Experiment gives CuCl (F-43m) a band gap of 3.4 eV (direct).
Task: estimate the PBE+D3(BJ) result for CuCl (Fm-3m).
Answer: computed smallest direct gap 1.801 eV

Task: estimate the HSE06@PBE result for trigonal In4AlBN6 (P3m1, no. 156) (at 8 gigapascals).
Answer: computed smallest direct gap 1.179 eV

Q: What does SevenNet-l3i5 (machine-learned potential) give for hexagonal ordered Sn0.5Si0.5C (P6_3mc, no. 186)?
A: The formation energy is 0.4 eV per atom.

Experimentally, ZrS (P4/nmm) has a volume of 19.88 Å³/atom (diffraction).
Q: What does PET-MAD-S 1.6 (machine-learned potential) give for tetragonal ZrS (P4/nmm, no. 129) (remark: doubtful: it relaxed to a cell whose proportions differ from the given one's by over 8%)?
A: The volume is 19 Å³ per atom.

Task: estimate the PET-MAD-S 1.6+D3(BJ) (machine-learned potential) result for orthorhombic LiAgH2 (Pmn2_1, no. 31).
Answer: formation energy -0.1 eV per atom

Measurements on LiNbO3 (R3c) find a formation enthalpy of -1342 kJ/mol (rhombohedral, powder, 298 K, oxide melt solution calorimetry with thermochemical cycle).
Task: estimate the LDA result for ferroelectric LiNbO3 (R3c).
Answer: formation energy -2.9 eV per atom

Q: What does vdW-DF-C09 give for zinc-blende GaBi?
A: The volume is 33 Å³ per atom.

Q: What does LDA give for tetragonal ZnSnS2 (P4mm, no. 99)?
A: The mean Fermi velocity is 4.638 10⁵ m/s.